Computed values

Within r²SCAN, the (102) surface plane of ZrNbCu intermetallic (space group P4/nmm, No. 129) is found to have a surface formation energy of 2.01 J/m2. the gadolinium molybdenum oxide Gd2Mo2O7 (space group I41/a, No. 88) was studied in r²SCAN+U, where its density equals 7.35 g/cm^3 and its formation energy with respect to competing phases equals -30 meV per atom. Within GGA-PBEsol, the (331) Heusler InNi2Mg surface (ISPIN = 1) is found to have a surface formation energy of 1.46 J/m2. the iron cobalt silicide Fe8Co2Si (space group C2/m, No. 12) was studied in r²SCAN, where its maximum on-site magnetic moment equals 2.83 μB, its magnetic polarization J equals 2.25 T, its absolute DOS spin polarization at E_F equals 31 % and its energy by which FM order is favored over the best competing order equals 57 meV per magnetic atom. The (001) surface plane of Zr2Ga intermetallic (space group I4/mcm, No. 140) was studied in r²SCAN, where its surface formation energy equals 1.90 J/m2. Within r²SCAN, the cesium platinum hydride Cs2PtH6 (space group Fm-3m, No. 225) is found to have a H2 release energy of 0.87 eV per molecule and a first-stage gravimetric H2 release capacity of 0.43 %. Within r²SCAN+rVV10, the (10-10) surface of TiP-type HfAs (space group P63/mmc) is found to have a surface formation energy of 1.44 J/m2. the strontium magnesium gallium nitride SrMg2Ga2N4 (space group C2/m, No. 12) was studied in HSE, where its calculated direct band gap equals 2.83 eV. ordered NaAlTe0.5S1.5 (space group C2, No. 5) was studied in r²SCAN, where its shear modulus μ equals 15 GPa and its elastic modulus equals 38 GPa. Within r²SCAN, the yttrium gallium germanide Y2GaGe2 (space group Immm, No. 71) is found to have a bulk elastic modulus of 80 GPa. cubic MoAg2O4 was studied in r²SCAN, where its density equals 6.21 g/cm^3, its formation energy with respect to competing phases equals -25 meV per atom and its cohesion energy equals 4.56 eV/atom. When MoAg2O4 (Fd-3m) is measured, the density is 6.18 g/cm³ (cubic, 298 K). the (10-14) GaCdSbTe surface (space group R3m, No. 160) was studied in r²SCAN+rVV10, where its surface formation energy equals 0.62 J/m2. the vanadium iron phosphide VFeP (space group Pnma, No. 62) was studied in r²SCAN, where its volume per atom equals 11.3 A^3/atom. orthorhombic Ga2Se3 was studied in r²SCAN+rVV10, where its volume per atom equals 24.7 A^3/atom. As measured, Ga2Se3 (Cc) has a volume of 24.56 Å³/atom (diffraction). Within r²SCAN, the (10-11) surface plane of aluminum zirconium nitride Al2Zr5N3 (space group R-3m, No. 166) is found to have a surface formation energy of 1.84 J/m2. Within HSE, the copper iron gallium telluride CuFe2GaTe4 (space group I-42m, No. 121) is found to have a calculated energy band gap of 1.73 eV. Within r²SCAN, HgAg2GeO4 (space group Fmm2, No. 42) is found to have a density of 7.50 g/cm^3, a formation energy with respect to competing phases of 70 meV per atom and a density of states at the Fermi level of 0.05 per eV per atom. Within r²SCAN, Ca3Sn intermetallic (space group Pm-3m, No. 221) is found to have an enthalpy of formation of -0.52 eV/atom. Within r²SCAN, ilmenite-type TiMgO3 is found to have a density of 3.90 g/cm^3 and a cohesion energy of 6.22 eV/atom. Experiment gives TiMgO3 (R-3) a density of 3.84 g/cm³ (rhombohedral). the zirconium niobium carbide ZrNbC2 (space group R-3m, No. 166) was studied in r²SCAN, where its volume per atom equals 12.1 A^3/atom. Within r²SCAN+rVV10, the (001) surface plane of potassium tungsten selenide K2WSe4 (space group Pnma, No. 62) is found to have a valence band maximum below the vacuum level of 4.91 eV. Within HSE, α-cristobalite GeO2 (space group P41212, No. 92) is found to have a calculated direct band gap of 5.45 eV and a calculated band gap including spin-orbit coupling of 5.45 eV. Experimentally, GeO2 (rutile, P42/mnm) has a band gap of 4.68 eV (10 K, optical absorption) and a band gap of 4.68 eV. Within r²SCAN, the praseodymium rhodium germanide PrRhGe3 (space group I4mm, No. 107) is found to have a density of 7.83 g/cm^3, a formation energy with respect to competing phases of -20 meV per atom and a density of states at the Fermi level of 0.29 per eV per atom. Ta2Co intermetallic (space group I4/mcm, No. 140) was studied in r²SCAN, where its shear modulus μ equals 83 GPa and its elastic modulus equals 222 GPa.